{"compound": "ordered Cd₀.₄Mg₀.₆Se₀.₆Te₀.₄", "space_group": "R3m", "method": "MACE-MPA-0 (machine-learned potential)", "average volume per atom [Å^3/atom]": 31}
{"compound": "Sb₂FeGaO₆", "space_group": "R3", "system": "-2% biaxial strain in the (0001) plane", "method": "PET-OMat-S (machine-learned potential)", "average volume per atom [Å^3/atom]": 13}
{"compound": "Chevrel-phase BaMo₆S₈", "system": "-0.5% biaxial strain in the (0001) plane", "method": "MACE-MPA-0 (machine-learned potential)", "average volume per atom [Å^3/atom]": 20, "observed": "unstrained BaMo6S8 (R-3): volume 19.54 Å³/atom (177 K, diffraction)"}
{"compound": "Pb2GeS3", "space_group": "P-3m1", "system": "-2.4% biaxial strain in the (0001) plane", "method": "SevenNet-l3i5 (machine-learned potential)", "average volume per atom [Å^3/atom]": 24}
{"compound": "LuScGaAlO₆", "space_group": "Cm", "method": "MACE-MPA-0 (machine-learned potential)", "average volume per atom [Å^3/atom]": 11}
{"compound": "HfSiO4", "space_group": "P-421m", "system": "at 10 GPa", "method": "r²SCAN", "average volume per atom [Å^3/atom]": 10, "observed": "HfSiO4 (I41/amd) at ambient pressure: volume 10.73 Å³/atom (diffraction)"}
{"compound": "MoReTe₄", "space_group": "P-6m2", "method": "rev-vdW-DF2", "average volume per atom [Å^3/atom]": 25}
{"compound": "ordered BaZr₀.₅Ti₀.₅O₃", "space_group": "P4/mmm", "system": "started as P4/mmm", "method": "MACE-MPA-0 (machine-learned potential)", "average volume per atom [Å^3/atom]": 14}
{"compound": "CsAu3Se2", "space_group": "P-3m1", "method": "GGA-PBE", "average volume per atom [Å^3/atom]": 35, "observed": "volume 29.64 Å³/atom (diffraction)"}
{"compound": "W3Ag", "space_group": "P2/m", "system": "-3% uniaxial strain along [010]", "method": "EAM (force field)", "average volume per atom [Å^3/atom]": 17}
{"compound": "Mg3SbBi", "space_group": "P3m1", "system": "-1.6% biaxial strain in the (0001) plane", "method": "MACE-MPA-0 (machine-learned potential)", "average volume per atom [Å^3/atom]": 27}
{"compound": "Ba₂WO₅", "space_group": "Pnma", "method": "PET-OMat-S (machine-learned potential)", "average volume per atom [Å^3/atom]": 16}
{"compound": "ordered ZnHf₀.₅Zr₀.₅O₃", "space_group": "Fm-3m", "method": "GGA-PBE", "average volume per atom [Å^3/atom]": 14}
{"compound": "ordered FeSe₀.₅Te₀.₅", "space_group": "P4mm", "system": "-2.4% biaxial strain in the (001) plane", "method": "LDA", "average volume per atom [Å^3/atom]": 18}
{"compound": "ordered Si₀.₅Ge₀.₅", "space_group": "P2₁", "method": "r²SCAN", "average volume per atom [Å^3/atom]": 21}
{"compound": "AlTaO4", "space_group": "C2/m", "system": "+3% uniaxial strain along [010]", "method": "PET-MAD-S 1.6 (machine-learned potential)", "average volume per atom [Å^3/atom]": 12, "observed": "unstrained AlTaO4 (C2/m): volume 11.73 Å³/atom (diffraction)"}
{"compound": "YNiGa₃Ge", "space_group": "I4mm", "method": "GGA-PBE", "average volume per atom [Å^3/atom]": 18}
{"compound": "Fe₂S₃", "space_group": "R-3c", "system": "-3% uniaxial strain along [0001]", "method": "GGA-PBE", "average volume per atom [Å^3/atom]": 14}
{"compound": "NiBr₂", "space_group": "R-3m", "system": "+1.6% biaxial strain in the (0001) plane", "method": "CHGNet 0.3.0+D3(BJ) (machine-learned potential)", "average volume per atom [Å^3/atom]": 22, "observed": "unstrained NiBr2 (R-3m): volume 24.21 Å³/atom (diffraction)"}
{"compound": "ordered Ba₀.₅Ca₀.₅Mg₂P₂", "space_group": "P2/m", "system": "+3% biaxial strain in the (100) plane", "method": "r²SCAN", "average volume per atom [Å^3/atom]": 24}
{"compound": "YScGaN₃", "space_group": "Imm2", "system": "at 15 GPa", "method": "GGA-PBEsol", "average volume per atom [Å^3/atom]": 11}
{"compound": "YSc₆InN₈", "space_group": "Pmm2", "method": "MACE-MPA-0 (machine-learned potential)", "average volume per atom [Å^3/atom]": 12}
{"compound": "Be", "space_group": "P6₃/mmc", "method": "GGA-PBEsol", "average volume per atom [Å^3/atom]": 8, "observed": "volume 8.11 Å³/atom (diffraction)"}
{"compound": "NaCoO₂", "space_group": "Pmmn", "system": "-1% uniaxial strain along [001]", "method": "GGA-PBE", "average volume per atom [Å^3/atom]": 11}